First-principles data

Compound & Space group & System & Functional & Result & experimental value \\
\hline
ScHf$_{3}$ & P6$_{3}$/mmc, No. 194 & (11$\bar{2}$1) face & r²SCAN & work function Φ 3.49 eV & - \\
LiGaS2 & Pna21 & - & Boltzmann equation in r2SCAN & wave-like tunneling fraction of the lattice thermal conductivity at 300 K from the Boltzmann transport equation with r2SCAN 1.00 %; κ$_{L}$ anisotropy (max/min) at 300 K from the r²SCAN phonon BTE 1.26; lattice contribution to the thermal conductivity along the least conducting axis at 300 K, calculated by solving the BTE with the r²SCAN functional 10.68 W/(m K); mean relative phonon linewidth at 300 K (BTE, r2SCAN) 0.90 %; κ$_{l}$,avg at T = 300 K (r²SCAN) 11.9 W/(m K) & thermal conductivity 9.11 W/(m K) (along b, at 296.7 K, by the laser flash method, on a single crystal) \\
YBiO$_{4}$ & P2$_{1}$/c, No. 14 & - & r²SCAN & formation energy -2.21 eV atom⁻¹ & - \\
SrZn2O3 & Cmc21 & - & GGA-PBEsol & shear modulus G 29 GPa; tensile modulus 79 GPa & - \\
Sc2GaP & Cmcm & - & r2SCAN+rVV10 & compression modulus 91 GPa & - \\
Sr2ZnIn3 & Cm & - & r²SCAN & net spin moment 0.00 μB per atom & - \\
epsilon-FeSi & P213 & (210) surface & r²SCAN & surface formation energy 2.30 J/m^2 & - \\
Sc2AlN & C2/c & - & Boltzmann equation in r2SCAN & wave-like tunneling fraction of the lattice thermal conductivity at 300 K from the Boltzmann transport equation with r2SCAN 6.00 %; mean fractional phonon linewidth ⟨Γ/ω⟩ at T = 300 K from r²SCAN 1.3 % & - \\
Hf$_{5}$Sn$_{3}$ & P6$_{3}$/mcm, No. 193 & - & r2SCAN+rVV10 & compression modulus 125 GPa & - \\
HfZrS6 & Pm & - & r2SCAN+D4 & theoretical electronic band gap of an unsupported layer 1.48 eV & - \\
Li$_{2}$HgTl & P4/mmm, No. 123 & (111) face & r2SCAN+rVV10 & work function Φ 3.54 eV & - \\
SmAuGa$_{3}$ & I4mm, No. 107 & - & r²SCAN & mass density 9.45 g/cc; signed distance to the hull of all other phases (positive above) -23 meV/atom; electronic DOS g(E$_{F}$) 0.22 per eV per atom & - \\
Li$_{4}$SrP$_{2}$ & R$\bar{3}$m, No. 166 & - & HSE06+D3 & theoretical bandgap energy 1.57 eV & - \\
Cu$_{2}$ZnSiTe$_{2}$S$_{2}$ & C2, No. 5 & (20$\bar{1}$) face & r²SCAN & surface formation energy 0.49 J/m^2 & - \\
SnAsSe & Pnna, No. 52 & - & HSE06, with r2SCAN's spin-orbit correction & theoretical photodiode band gap 1.62 eV & - \\
SrAl$_{2}$Ge$_{2}$ & P$\bar{3}$m1, No. 164 & - & G0W0@r2SCAN & G0W0 electron lifetime at 2 eV 15.9 fs; electron inelastic mean free path λ at 2 eV in the G0W0 approximation 10.4 nm; electron inelastic mean free path λ at 5 eV in the G0W0 approximation 2.9 nm; τ$_{h}$ at 2 eV (G₀W₀) 10.3 fs; G0W0 hole inelastic mean free path at 2 eV 5.5 nm & - \\